Computed values

Ti2IrPtSi4 [Pm], -1.5% biaxial strain in the (100) plane / DFT-PBE / computed bandgap: 0.0 eV
CaOs4Sb12 skutterudite / DFT-PBE / ΔEf: -0.1 eV/atom
Sn5OS4 [I4/mmm] / DFT (LDA) / ΔEf: -0.5 eV/atom
Pb2InVO6 [Pmm2], +1% biaxial strain in the (001) plane / rev-vdW-DF2 / computed bandgap: 1.3 eV
GeBi2Sb2S7 [P3m1] / DFT (LDA) / hole effective mass (harmonic mean over directions): 0.390 m₀
hcp Ru [P63/mmc], at 2 GPa / GFN1-xTB (tight binding) / average volume per atom: 14 Å³/atom [measured: Ru (P63/mmc) at ambient pressure: volume = 13.55 Å³/atom (diffraction)]
W3MoSe8 [P-6m2] / DFT (LDA) / hole effective mass (harmonic mean over directions): 0.942 m₀
TaNbIr2 [P4/mmm] / MACE-MPA-0 (machine-learned potential) (remark: without LO-TO splitting) / highest Γ-point phonon frequency: 195 1/cm
CoCuIn [P3m1] / DFT-r2SCAN / net magnetization: 0.6 μB/atom
ZrSnSSe3 [P3m1], -2.4% biaxial strain in the (0001) plane / HSE06@PBE / computed lowest direct bandgap: 1.661 eV
Zn2SSe [P3m1], +1.5% uniaxial strain along [11-20] / DFT-PBE / average volume per atom: 22 Å³/atom
ReAg [Cmmm] / PET-OMat-S (machine-learned potential) / ΔEf: 0.7 eV/atom